compound, space group, case, theory, volume [Å^3/atom], measured
B3P2As, Cmc21, -, GFN1-xTB (tight binding), 12, -
Pb₂SeTe, Pmc2₁, +3% biaxial strain in the (100) plane, MACE-MPA-0 (machine-learned potential), 35, -
Hf₂GeSiO₈, P3m1, -, MACE-MPA-0 (machine-learned potential), 24, -
MgRhGe₃, I4mm, -, DFT (PBEsol), 18, -
KLiTa2Se6, R3, -, DFT (PBEsol), 24, -
Ga2AlNSb2, Imm2, -, DFT (PBE), 22, -
BaHg₂Si₂Se₇, Pc, -, PET-MAD-S 1.6 (machine-learned potential), 31, -
Pb2Se2VO8Cl, P21, -, r2SCAN meta-GGA, 16, "volume = 15.75 Å³/atom (293 K, diffraction)"
GeSi₂N₄, P2₁/m, -1.5% biaxial strain in the (001) plane, PET-OMat-S (machine-learned potential), 11, -
PbHgI₄, P3m1, -, PBE+D3(BJ), 39, -
Zn₂CdGa₂GeO₈, Cm, -0.5% uniaxial strain along [010], DFT (PBE), 12, -
Sr₂SnTiO₆, P4/mmm, -, DFT (PBEsol), 13, -